DFT results

crystal & space group & system & theory & result & experiment \\
\hline
orthorhombic Sr$_2$SnSe$_5$ & P2$_1$2$_1$2, #18 & - & r²SCANh & lattice constant a 12.138 Å; lattice constant b 16.719 Å; lattice constant c 8.716 Å & a = 12.057, b = 16.583, c = 8.639 Å (293 K, diffraction, on the paper's own axes) \\
cubic perovskite barium iridate & - & - & BLYP & spin moment of Ir 0.00 μB & - \\
CsCl-type LuPd & - & - & PBE0 & formation energy -1.01 eV/atom & - \\
zinc-blende GaAs & F-43m & - & r²SCAN+rVV10 & highest phonon at Γ with LO-TO splitting 290 cm⁻¹; LO phonon at Γ 290 cm⁻¹ & zone-centre LO phonon 8.55 THz (zinc blende, 296 K, inelastic neutron scattering) \\
SiS2-type beryllium chloride & - & - & HSE06+D3 & volume 21.6 Å³/atom & volume 22.58 Å³/atom (diffraction) \\
manganese aluminum oxide spinel & Fd$\bar{3}$m, #227 & - & DFT (PBEsol) & lattice constant a 8.189 Å & a = 8.258 Å (galaxite, spinel, 298 K, X-ray diffraction) \\
vacancy-ordered double perovskite Cs2TeBr6 & Fm-3m & on the r2SCAN+rVV10 structure & G0W0@r²SCAN & calculated band gap 3.37 eV & optical gap 1.9 eV (powder, absorption edge) \\
Heusler Ni$_2$NbGa & - & - & hybrid DFT (HSE06) & volume 13.0 Å³/atom & - \\